First-principles data

| Crystal | Space group | Case | observed | Method | Remark | Result |
|---|---|---|---|---|---|---|
| LaPd2SbAs | #129 | - | - | PBEsol | - | density of electronic states g(E) within roughly 0.2 eV on either side of the Fermi level 0.330 states/eV per atom |
| Mg4RuAg3 | P4/mmm | - | - | PBEsol | - | c33 104.9 GPa; c44 60.36 GPa; Hill-averaged Poisson ratio 0.324 |
| MgLa2NiIn | #123 | [110], [001] shear strain component = +3% | - | r²SCAN | - | mean nearest-neighbour distance 2.781 angstrom; minimum distance from La to its nearest neighbors 2.650 angstrom; longest La–neighbour distance in the first coordination sphere 2.650 angstrom |
| L12 UIn3 | - | - | volume = 24.35 Å³/atom (diffraction) | rVV10 | not the ground state | V/N 25.7 Å³/atom |
| stillwellite-type lead borophosphate | - | - | a = 6.91, c = 6.871 Å (X-ray diffraction) | r²SCAN | - | D_calc 5.742 g cm⁻³; mean nearest-neighbour distance 1.618 angstrom; lattice parameter a 6.921 angstrom; cell length c 6.881 angstrom; mean bond length between the Pb site and its 10 nearest neighbours 2.745 angstrom |
| bismuth oxytelluride (Bi2O2Te) | #139 | - | - | PBEsol | - | V/N 19.9 Å³/atom |
| Mn8Ge | #139 | (001) plane strained biaxially by +0.8% | - | r²SCAN | - | out-of-plane strain ε⊥ for the (001) orientation -1.131 % |
| Pb3ZrTi2O9 | #6 | under uniaxial strain of +2.4% in the [001] direction | - | LDA | - | calculated band gap 2.17 eV |
| BaIrPb | #129 | under 8 GPa | - | r²SCAN | - | optical reflectance for 589 nm light 51.14 %; index of refraction n for 589 nm light 3.150; imaginary refractive index (589 nm) 2.927; index of refraction n for 193 nm light 1.854 |
| Cu2Sn3Pb | #224 | - | - | PET-OMat-S (machine-learned potential) | - | formation energy from the elements 0.04 eV per atom |
| ζ′-Au5Sn | - | - | - | LDA (VWN) | - | density of electronic states g(E) within roughly 0.2 eV on either side of the Fermi level 0.287 states/eV per atom |
| Na4C4P3N | #42 | C2 configuration | - | r²SCAN | - | total energy with respect to the Fmm2-ordered phase -2.466 meV/atom |